Simulation summary

| crystal | symmetry | case | theory | remark | volume [Å3/atom] | lab value |
|---|---|---|---|---|---|---|
| WC-type zirconium monotelluride | - | -1.5% uniaxial strain along [1-100] | PET-MAD-S 1.6 (machine-learned potential) | - | 24.2 | unstrained ZrTe (P-6m2): volume = 23.63 Å³/atom (diffraction) |
| Sr3PbSn2O9 | P-3m1 | at 8 GPa | HSE06 | - | 13.3 | - |
| F3 In2 P3 Sc2 | C2 | - | r2SCAN | - | 20.4 | - |
| Cd3 Mg1 S2 Te2 | Pmm2 | - | PBEsol | - | 28.7 | - |
| Ce1 Pd2 Zn3 | P6/mmm | - | PET-OMat-S (machine-learned potential) | - | 17.9 | - |
| Fe1 Ti2 V3 | R-3m | - | TM | - | 14.0 | - |
| Al2 Cu1 Ir1 | Cmme | -2.4% uniaxial strain along [010] | r2SCAN | - | 13.1 | - |
| Ga1 In1 Nb6 | Pm-3 | - | PET-OMAD-S (machine-learned potential) | - | 17.5 | - |
| Mg2 S4 Si1 | P-3m1 | - | HSE06 | - | 19.9 | - |
| SmIr3B | Pm-3m | -0.75% biaxial strain in the (001) plane | PBEsol | - | 14.8 | - |
| Ag2 Cd2 Ga1 In1 | Pm | +1.2% biaxial strain in the (001) plane | r2SCAN | - | 20.3 | - |
| Ge2 Mo1 Nb1 | P-6m2 | at 5 GPa | r2SCAN | - | 17.1 | - |
| InBi | P-6m2 | - | HSE06 | doubtful: it relaxed to a cell whose proportions differ from the given one's by over 8% | 29.2 | InBi (P4/nmm): volume = 29.88 Å³/atom (diffraction) |
| Al7 P6 Sb1 | Cm | - | PET-OMAD-S (machine-learned potential) | - | 21.5 | - |
| AgRu2Al3In | Amm2 | +1.2% biaxial strain in the (001) plane | r2SCAN | - | 15.6 | - |
| Co2 Ti1 Zr1 | Fm-3m | - | PBEsol | - | 14.1 | - |
| Hf1 Se4 Sn1 | P-42c | - | r2SCAN | - | 32.0 | - |
| Br5 Cu1 Li4 | R3m | +1% uniaxial strain along [11-20] | PBEsol | - | 23.8 | - |
| scheelite-type lead tungstate | - | - | PET-OMat-S (machine-learned potential) | - | 15.8 | volume = 14.81 Å³/atom (290 K, diffraction) |
| MgSc2SnO6 | P-6m2 | - | r2SCAN | - | 12.0 | - |
| Co2 Fe5 Pd1 | I-4m2 | - | SevenNet-0 (machine-learned potential) | doubtful: it relaxed to a cell whose proportions differ from the given one's by over 8% | 11.9 | - |
| Cd1 Cu2 Hf1 Se4 | P1 | - | PBEsol | - | 23.7 | - |
| C$_{8}$H$_{20}$AsLiO$_{4}$ | C2/c | at 12 GPa | r2SCAN+D3(BJ) | - | 6.2 | - |
| Al4 Co1 Ge2 Sc2 | I4/mmm | -1.2% biaxial strain in the (100) plane | r2SCAN | - | 16.5 | - |
| Ta2Ru5Co | P4/mmm | -3% biaxial strain in the (100) plane | PBEsol | - | 13.6 | - |
| In2 N6 Sc3 Y1 | Amm2 | -2.4% biaxial strain in the (001) plane | r2SCAN | - | 12.1 | - |
| S1 Se1 Si4 Te2 Zr4 | Ama2 | - | PBEsol | - | 19.3 | - |
| Mo2 Nb3 Ru1 | Cmmm | +0.75% biaxial strain in the (001) plane | r2SCAN | - | 16.5 | - |
| Tl4MnSnF12 | R-3m | - | MACE-MPA-0 (machine-learned potential) | - | 19.8 | - |
| trirutile copper(II) tantalate | - | - | SevenNet-l3i5 (machine-learned potential) | - | 11.7 | - |
| xenon | Fm-3m | at 4 GPa | r2SCAN+D3(BJ) | - | 42.1 | - |
| Hf1 N3 Nb1 Ta1 | P3m1 | - | WC | - | 10.9 | - |